Calculated properties

Ca₂MnSe₃ (Cmcm), in the ferromagnetic phase by HSE06 => maximum site-projected spin moment 4.399 Bohr magnetons
MnSnS3 (P21/m), spins alternating (010) planes by optB88-vdW => maximum site-projected spin moment 3.676 Bohr magnetons
Sr₂UCu₂S₅ (C2/m), uniaxial strain ∥ [001]: +2% by r2SCAN => maximum site-projected spin moment 2.088 Bohr magnetons
LiCrS2 (C2/m), at 6 GPa by PBEsol => maximum site-projected spin moment 2.446 Bohr magnetons; vs experiment: LiCrS2 (P-3m1) at ambient pressure: ordered moment 2.26 μB (powder, for Cr, neutron diffraction)
KNaMnH₆ (I4̄m2) by PBEsol => maximum site-projected spin moment 2.973 Bohr magnetons
Fe₃Sn₂Ge (P6/mmm), 120° spin configuration by LDA => maximum site-projected spin moment 1.385 Bohr magnetons, energy difference E − E(ferromagnetic start) 163.8 meV per Fe atom
EuReNO₂ (I4/mcm) by PBE+U => maximum site-projected spin moment 6.700 Bohr magnetons
Cs₂ReF₆ (cesium hexafluororhenate(IV)) (P3̄m1) by TASK => maximum site-projected spin moment 2.802 Bohr magnetons
VTe2 (P-6m2) by HSEsol => maximum site-projected spin moment 1.433 Bohr magnetons
Ca2MnO3 (Immm), +1.2% uniaxial strain along [010] by r2SCAN => maximum site-projected spin moment 4.495 Bohr magnetons, strain energy 0.993 meV atom⁻¹, uniaxial stress (tension positive) 2.218 GPa
UO2Br (Cmcm), +0.8% uniaxial strain along [100] by LDA+U+SOC => maximum site-projected spin moment 0.221 Bohr magnetons, magnitude of the largest atomic orbital magnetic moment 0.507 Bohr magnetons
WNi7 (Fm-3m), +0.8% uniaxial strain along [111] by LDA (VWN) (remark: doubtful) => maximum site-projected spin moment 0.000 Bohr magnetons
Fe₄As₅O₁₃ (P1̄) by PBEsol (remark: not the ground state; doubtful: the cell isn't fully relaxed) => maximum site-projected spin moment 3.817 Bohr magnetons
CaMnO2 (P4/mmm), spins up-up-down-down by HSE06 => maximum site-projected spin moment 3.427 Bohr magnetons
Ba₂CoPO₆ (Fm3̄m), collinear AFM, moments changing sign from one (001) plane to the next by PBEsol+SOC => maximum site-projected spin moment 2.699 Bohr magnetons, magnitude of the largest atomic orbital magnetic moment 0.218 Bohr magnetons, E − E(FM start) -191.5 meV per Co atom
MnAlCl₆ (C2/m) by rev-vdW-DF2 => maximum site-projected spin moment 3.646 Bohr magnetons